formula, space group, system, method, volume [Å³/atom], experimental value
Eu₂O₂Te, P-3m1, -, DFT-PBEsol, 20.1, Eu2O2Te (I4/mmm): volume 19.88 Å³/atom (diffraction)
hexagonal gadox, P-3m1, +2.25% biaxial strain in the (11-20) plane, CHGNet 0.3.0 (machine-learned potential), 17.7, unstrained Gd2O2S (P-3m1): volume 17.12 Å³/atom (diffraction)